Simulation summary

ScHfSnN [P-3m1] by PBEsol -> volume 16.4 Å³ per atom
Y4CSeS2 [P2/m] by LDA -> density of states within about 0.2 eV of the Fermi level 0.298 states/eV per atom
Sc2Rh6B [Fm-3m] by r2SCAN+D3(BJ) -> volume 13.8 Å³ per atom
LaCuAl3 [Fmm2] by HISS -> density of states within about 0.4 eV of the Fermi level 0.229 states/eV per atom
γ′-GaSe, -4.5% biaxial strain in the (0001) plane by HSE06+D3 -> volume 23.5 Å³ per atom; vs measured: unstrained GaSe (P63/mmc): volume = 24.13 Å³/atom (diffraction)
Ti2Zn2Sn [Cmmm], on the lattice of Sc2Zn2Sn by HSE03 -> density of states within about 0.2 eV of the Fermi level 0.646 states/eV per atom
AlGa3N2As2 [P3m1] by LAK (remark: doubtful: it includes the strain energy of another functional's geometry) -> formation energy -0.22 eV per atom
TaNb2W3 [Amm2] by PET-OMAD-S (machine-learned potential) (remark: without LO-TO splitting) -> highest zone-center phonon 227 cm⁻¹
SnGe5Se5Te [P3m1] by r²SCAN -> volume 25.2 Å³ per atom
ZrMo2SiC4 [P3m1], +1% biaxial strain in the (10-10) plane, other dimensions held by LDA -> density of states within about 0.2 eV of the Fermi level 0.357 states/eV per atom
Ti3ReNi2 [P4/mmm] by r²SCAN (remark: without LO-TO splitting) -> highest zone-center phonon 313 cm⁻¹
RuCoNiAl3 [P4mm], -2% biaxial strain in the (001) plane by PBEsol -> energy relative to the unstrained cell 10.36 meV/atom, mean in-plane stress, positive in tension -7.033 GPa
SnGeHfO6 [P312] by MACE-MPA-0+D3(BJ) (machine-learned potential) -> shear modulus (Hill average) 100.8 GPa, Young's modulus (Hill average) 256.0 GPa, elastic constant C11 339.5 GPa, elastic constant C12 132.6 GPa, elastic constant C13 127.7 GPa, elastic constant C33 239.4 GPa
Mn5Os [Cmmm] by vdW-DF (remark: doubtful: the run may have ended in a false, metastable or unconverged electronic or spin state) -> density of states within about 0.2 eV of the Fermi level 1.550 states/eV per atom, largest spin moment on one atom 0.003 μB
NaTlSe2 [P-6m2] by SCAN+rVV10 -> formation energy -0.62 eV per atom
BiInSe2 [R-3m] by PBEsol -> formation energy -0.38 eV per atom
TlTeS [P1], +1.5% biaxial strain in the (001) plane by r²SCAN -> longest distance from Te to its first shell of neighbours 3.217 Å, strain normal to the (001) plane -1.560 %
ordered Sn0.5Ge2.5C [Cmm2], at 6 GPa by PET-OMat-S (machine-learned potential) (remark: doubtful: it relaxed to a cell whose proportions differ from the given one's by over 8%; without LO-TO splitting) -> highest zone-center phonon 547 cm⁻¹
NaAu2AlF6 [R-3] by r²SCAN -> lowest optical phonon at the zone centre (negative if imaginary) -38.98 cm⁻¹, mean electronic relative permittivity 3.038, long-wavelength refractive index (mean over directions) 1.743
MoFe2AlN [P4/mmm] by r²SCAN -> volume 11.8 Å³ per atom
Pb4SSe2Te [R3m], at 1.5 GPa by PET-OMAD-S (machine-learned potential) (remark: without LO-TO splitting) -> highest zone-center phonon 192 cm⁻¹
Ti2SnS2Se4 [P3m1], on the lattice of Hf2SnS2Se4 by HISS -> calculated smallest direct gap 1.247 eV
AlSiCN [P3m1], at 2 GPa by PET-MAD-S 1.6 (machine-learned potential) -> mean lattice thermal conductivity at 300 K 283.2 W/(m K), lattice thermal conductivity across the c axis at 300 K 310.4 W/(m K), lattice thermal conductivity along the c axis at 300 K 229.0 W/(m K), mean lattice thermal conductivity at 300 K with a single isotope of each element 291.5 W/(m K)
YAgAs [P63/mmc] by MACE-MPA-0 (machine-learned potential) (remark: without LO-TO splitting) -> highest zone-center phonon 201 cm⁻¹